DFT results

ordered W0.25Mo0.75 (P2/m), +4.5% uniaxial strain along [100], other dimensions held
functional: PBEsol
density of states within about 0.2 eV of the Fermi energy: 0.590 states/eV per atom
average Fermi velocity: 6.741 10⁵ m/s
energy relative to the unstrained structure: 37.08 meV/atom
σ (uniaxial, tension positive): 17.12 GPa

alpha-cristobalite SiO2 (P41212), +0.75% biaxial strain in the (001) plane
functional: PBEsol
softest optical mode frequency at q = 0 (negative if unstable): 38.70 cm^-1
mean clamped-ion dielectric constant: 2.232
long-wavelength index of refraction (isotropic average): 1.494
Δn (ne − no): -0.005
observed: unstrained SiO2 (P43212): electronic permittivity = 2.211 (in the basal plane); unstrained SiO2 (low-cristobalite, P41212): refractive index = 1.484 (at 589 nm, 298 K, synthetic, mean index, white light, immersion); unstrained SiO2 (α-cristobalite, P41212): size of the birefringence = 0.003 (single crystal, average value for the natural mineral)

PdNiTe4 (P2/m), -1.5% biaxial strain in the (001) plane
functional: PBE+D3(BJ)
atomic volume: 22.4 A^3/atom

TaSi2C3 (P3m1), +3% uniaxial strain along [0001], other dimensions held
functional: PBEsol
nearest-neighbor distance averaged over all atoms: 1.947 Å
min. Si–1NN distance: 1.916 Å
longest center-to-vertex distance in the Si coordination polyhedron: 1.984 Å